| Crystal | Space group | experimental value | Functional | Remark | Average volume per atom [Å3/atom] |
|---|---|---|---|---|---|
| KMgSbCl6 | P312 | - | SCAN | - | 29 |
| intermetallic CrMoRu6Al4 | Amm2 | - | GGA-PBEsol | - | 13 |
| intermetallic Ta2W3 | R-3m | - | PET-OMat-S (machine-learned potential) | - | 17 |
| intermetallic Cu2Zn3 | Fdd2 | - | optB88-vdW | - | 13 |
| CaAsP | Pm | - | GGA-PBEsol | - | 21 |
| intermetallic Ca2Ir2Ga | Immm | - | PET-OMat-S (machine-learned potential) | - | 21 |
| sodium lithium manganese bromide NaLiMnBr4 | I-4 | - | r²SCAN | - | 32 |
| SrAg2Te2 | I4/mmm | - | GGA-PBEsol | - | 26 |
| K2TlPO4 | I-42m | - | HSE | - | 18 |
| intermetallic Sr3PdCu | P21/m | - | r²SCAN | - | 33 |
| intermetallic Ti2VAu | Ama2 | - | r²SCAN | - | 16 |
| In3GaPAs3 | P3m1 | - | r²SCAN+D4 | - | 26 |
| Bi2SbTe4 | Imma | - | MACE-MPA-0 (machine-learned potential) | - | 36 |
| rock-salt BaO | - | - | DFT-LDA | - | 20 |
| V4Ni5 | I4/mmm | - | PET-OMat-S (machine-learned potential) | - | 12 |
| SrBe2PAs | I4mm | - | SevenNet-l3i5 (machine-learned potential) | - | 18 |
| intermetallic W2RuPt | I4/mmm | - | r²SCAN | - | 15 |
| intermetallic Ag2CuAl2 | R-3m | - | EAM (force field) | - | 16 |
| Mn2TiS4 | C2/m | - | r²SCAN | doubtful | 18 |
| intermetallic ZrIrGa2 | Cmcm | - | r²SCAN | - | 17 |
| Pt2Ag3 | R-3m | - | r²SCAN | - | 16 |
| lead cadmium selenide PbCdSe2 | P63mc | - | r²SCAN | - | 31 |
| cubic double perovskite Sr2CrReO6 | - | - | MACE-MPA-0 (machine-learned potential) | - | 12 |
| intermetallic BaPt2Cu2Au | Cccm | - | HSE | - | 19 |
| PbSi4Ge4C | P1 | - | r²SCAN | - | 20 |
| bismuth selenide Bi2Se3 | P-3m1 | Bi2Se3 (R-3m): volume = 28.38 Å³/atom (diffraction) | PET-MAD-S 1.6+D3(BJ) (machine-learned potential) | - | 29 |
| HfSe4 | P4/mcc | - | GGA-PBEsol | - | 24 |
| intermetallic SrCu3 | R-3m | - | r²SCAN | - | 20 |
| strontium scandium silver telluride SrScAgTe3 | Cmcm | - | r²SCAN | - | 29 |
| intermetallic LaYCd6 | P4/mmm | - | HSE12 | - | 24 |
| Zr4SnPN2 | P-6m2 | - | r²SCAN+rVV10 | - | 16 |
| indium palladium antimonide InPd4Sb3 | Imm2 | - | r²SCAN | - | 20 |